First-principles data

Calculations on rhombohedral VSe₂H in #160 with PBEsol+DMFT yield a max. long-lived d moment (PM state) of 0.000 μB and a largest unscreened (instantaneous) d-shell local moment of 1.760 μB.

With r2SCAN+rVV10, we obtain for an Ag-on-Pt substitution (Ag_Pt) (next to 4 Mn and 8 Pt) in tetragonal Pt₆MnY in #123 (1/24 substitution) a mean density of states in a window of roughly ±0.4 eV centred on EF of 0.669 states/eV per atom, a spin polarization around the Fermi energy of 5.55 %, a net μ_spin per cell of 18.64 μB and a largest local magnetic moment (spin contribution) of 4.236 μB.

Calculations on Pt5Pd3 in P4/mmm with r2SCAN+rVV10 yield a mean density of states in a window of roughly ±0.2 eV centred on EF of 1.784 states/eV per atom.

With PBEsol, we obtain for a neutral Zr monovacancy (V_Zr) (next to 2 C) in rhombohedral Zr₆CO in #155 (simulation box of 32 atoms) a mean density of states in a window of roughly ±0.4 eV centred on EF of 0.854 states/eV per atom.

Calculations on a Sn-on-Ga substitution (Sn_Ga) (12-fold site) in orthorhombic Ga₇Pt₂Sc in #69 (1/21 substitution) with MS-PBEl (remark: doubtful: it includes the strain energy of another functional's geometry) yield a ΔE_sub of 0.4 eV.

Calculations on a neutral Mo monovacancy (V_Mo) (next to 6 S) in orthorhombic Mo₃TiS₆Se₂ in #25 (simulation box of 24 atoms) with GFN1-xTB (tight binding) (remark: doubtful: it relaxed to a cell whose proportions differ from the given one's by over 8%) yield a mean density of states in a window of roughly ±0.4 eV centred on EF of 0.440 states/eV per atom.

With r2SCAN, we obtain for the (0001) surface of Pt3Ag2 in P-3m1 (11.8 Å film) a surface energy per unit area of 1.1 J m⁻².

Calculations on a Co-on-W substitution (Co_W) in tetragonal tungsten(VI) oxide in #130 (1/8 substitution) with BLYP (remark: doubtful: it includes the strain energy of another functional's geometry) yield a ΔE_sub of 9.1 eV.

Calculations on a neutral Pt monovacancy (V_Pt) (site 4 of 4) in triclinic Al₉CuNiPt₄ in #1 (simulation box of 45 atoms) with r2SCAN+SOC yield a mean density of states in a window of roughly ±0.4 eV centred on EF of 0.419 states/eV per atom.

Calculations on the (010) monoclinic Ga₂In₂STe₅ surface in #8 (t_film = 4.2 Å) with optPBE-vdW yield an ionization potential (IP) of 5.7 eV.

With rev-vdW-DF2, we obtain for orthorhombic HgSe (mercury selenide) in #62 (remark: doubtful: the gap is so narrow that the bands may be inverted) a CBM effective mass of 0.10 mₑ. When HgSe (zinc blende, F-43m) is measured, the electron mass is 0.03 m_e.

Calculations on a N-on-O substitution (N_O) (site 2 of 3) in orthorhombic Zn₃HgO₄ in #31 (1/16 substitution) with HLE17 yield a net μ_spin per cell of 1.001 μB and a largest local magnetic moment (spin contribution) of 0.554 μB.

Calculations on Hf4Cr3C2N5 in R3m with LDA (remark: doubtful: it includes the strain energy of another functional's geometry) yield a ΔEf of -1.4 eV atom⁻¹.

Calculations on monoclinic Pt₃Ir₃Mo₂ in #6 with HSE06 (remark: doubtful: it includes the strain energy of another functional's geometry) yield a mixing energy relative to MoIr₃ and MoPt₃ in the P63/mmc structure of 87.55 meV atom⁻¹.

With r2SCAN, we obtain for tetragonal AlIn₂Te₄ in #121 (remark: doubtful: it relaxed to a cell whose proportions differ from the given one's by over 8%; without LO-TO splitting) a highest phonon wavenumber at q = 0 (without LO–TO splitting) of 319 1/cm.

With optB88-vdW, we obtain for orthorhombic Ga₂PdPtLa in #67 a mean density of states in a window of roughly ±0.4 eV centred on EF of 0.591 states/eV per atom.

With AM05, we obtain for a Ni-on-Si substitution (Ni_Si) (next to 3 Ru, 4 Sc and 2 Ti) in monoclinic Ru₃TiSc₂Si₃ in #8 (1/9 substitution) (remark: doubtful: it includes the strain energy of another functional's geometry) a ΔE_sub of 1.7 eV.

With r2SCAN+SOC, we obtain for a neutral W monovacancy (V_W) (site 5 of 6) in orthorhombic W₁₄TiHf in #65 (simulation box of 32 atoms) a mean density of states in a window of roughly ±0.4 eV centred on EF of 0.561 states/eV per atom.

With PBEsol, we obtain for tetragonal Co₃Fe₁₃ in #123 a net magnetic moment μ of 2.2 μ_B/atom.

Calculations on neutral interstitial Ga (Gaᵢ) in monoclinic AlGa₃As₄ in #4 (pure-element reservoirs, 64-atom supercell) with AM05 (remark: doubtful: it includes the strain energy of another functional's geometry) yield a defect formation enthalpy ΔHf of 2.2 eV.

With MACE-MPA-0 (machine-learned potential), we obtain for the (112̄0) rhombohedral NbTiHf₂N₄ surface in #160 (t_film = 7.8 Å) a surface energy per unit area of 2.3 J m⁻².

Calculations on a (010)-cut slab of IrBa₃O₆ (roughly 12 angstroms thick, using the ordered phase's crystallographic axes, outermost oxygen atoms replaced by selenium) with PBEsol yield a workfunction of 4.0 eV.

With LDA, we obtain for a neutral Se-on-V antisite in MoVSe4 in Pmma (24-atom cell) a mean density of states in a window of roughly ±0.4 eV centred on EF of 0.553 states/eV per atom and a largest local magnetic moment (spin contribution) of 0.002 μB.

With HSE06, we obtain for cubic Rh₂CuO₄ in #227 a mean density of states in a window of roughly ±0.4 eV centred on EF of 0.037 states/eV per atom, a spin polarization around the Fermi energy of -46.30 % and a largest local magnetic moment (spin contribution) of 0.741 μB. Experimentally, Rh2CuO4 (I41/amd) has an ordered moment of 0.56 μB (for Cu, reduced by quantum fluctuations, at 4 K, by neutron diffraction, on a powder).

Calculations on a (100)-cut slab of CoIr₂Ru (~8 Å thick ({110} of the parent tetragonal lattice), outermost Ru replaced by Ni) with HSE06 yield a net magnetic moment μ of 1.0 μ_B/atom.

With PBEsol, we obtain for the (110) LiMgPdSn-type CoFeCrGe surface (t_film = 8.0 Å) (remark: doubtful) a net magnetic moment μ of 0.4 μ_B/atom.

With PBEsol, we obtain for the (101) tetragonal In₃Sc₂Sr surface in #123 (t_film = 10.4 Å) a mean density of states in a window of roughly ±0.2 eV centred on EF of 0.787 states/eV per atom.

Calculations on orthorhombic Mg₆ZnBeS₈ in #38 with PBEsol yield a volume of 21 Å³ per atom.

With r2SCAN, we obtain for a P-on-Al substitution (P_Al) in delafossite silver aluminate in #166 (1/7 substitution) a computed max. energy gap near EF of 1.036 eV and a computed energy separation between the highest filled and lowest empty states of 0.000 eV. When undoped AgAlO2 (R-3m) is measured, the optical gap is 3.6 eV (powder, diffuse reflectance).

With r2SCAN, we obtain for Sr6Cu5AgZn6 in P-6 a mean density of states in a window of roughly ±0.4 eV centred on EF of 0.561 states/eV per atom.

Calculations on a neutral Sr monovacancy (V_Sr) in tetragonal NiMoSrP₂ in #119 (simulation box of 25 atoms) with PBEsol+DMFT yield a max. long-lived d moment (PM state) of 0.204 μB and a largest unscreened (instantaneous) d-shell local moment of 1.755 μB.

Calculations on Sc2ZrCo3 in P-3m1 with PBEsol+DMFT yield a max. long-lived d moment (PM state) of 0.404 μB and a largest unscreened (instantaneous) d-shell local moment of 1.465 μB.